First-principles data

trigonal PtAs2 in P-3m1
functional: PW91
remark: doubtful: it includes the strain energy of another functional's geometry
formation enthalpy: -0.19 eV/atom
measured: PtAs2 (Pa-3): formation enthalpy -176 kJ/mol (give or take 0.051, at 298 K, from decomposition pressures by torsion effusion)

Sb2SSeI2 in Pmn21, neutral S vacancy, 24-atom cell
functional: DFT-LDA
calculated widest band gap in the vicinity of the Fermi level: 1.167 eV
calculated HOMO-LUMO gap: 1.167 eV

wurtzite CdTe in P63mc, (10-10) surface, 4.0 Å film
functional: WC
VBM depth below vacuum: 5.30 eV
measured: CdTe (phase not stated): ionisation energy 5.78 eV (photothreshold)

hexagonal LiCaSn in P-6m2
functional: DFT (r2SCAN)
D(E) averaged from about 0.4 eV below to about 0.4 eV above EF: 0.429 states/eV per atom

trigonal Ge2SiC in P3m1, P-on-Si substitution, 1 in every 9 substituted
functional: PW91
D(E) averaged from about 0.4 eV below to about 0.4 eV above EF: 0.185 states/eV per atom

HfTiCl8 in P2, Se substituting for Cl (site 4 of 4), 1 in 24
functional: SevenNet-l3i5+D3(BJ) (machine-learned potential)
substitution energy E_sub: 2.16 eV

rhombohedral LiAsF6 in R-3, Sb-on-As substitution, 1 in every 4 substituted
functional: DFT (r2SCAN)
calculated widest band gap in the vicinity of the Fermi level: 6.262 eV
calculated HOMO-LUMO gap: 6.262 eV

cubic Mg3MnNi2 in Fd-3m, Cr-on-Mn substitution, 1 in every 4 substituted
functional: DFT (PBEsol)
D(E) averaged from about 0.4 eV below to about 0.4 eV above EF: 0.595 states/eV per atom
degree of spin polarisation around EF: 13.41 %
total magnetic moment per cell: 11.45 μ_B
largest single-site spin moment (m_max): 2.924 μ_B

tetragonal PtCu (110) surface in P4mm, 7.7-Å-thick slab
functional: DFT-LDA
average nearest-neighbor distance ⟨dNN⟩: 2.511 Å
film thickness (nucleus to nucleus): 5.733 Å
minimum interatomic distance: 2.412 Å

rammelsbergite (NiAs2) in Pnnm, Al substituting for Ni, 25% Al
functional: DFT (PBEsol)
D(E) averaged from about 0.4 eV below to about 0.4 eV above EF: 0.356 states/eV per atom

orthorhombic Nb2O5 (010) surface in Pmmn, 12.9-Å-thick slab
functional: PW91
calculated smallest direct gap: 2.075 eV
measured: bulk Nb2O5 (orthorhombic, Pbam): band gap 3.5 eV

Cu3Ti-type Cu3Sn (100) surface, 6.4-Å-thick slab
functional: DFT (PBEsol)
E_surf: 1.11 J/m^2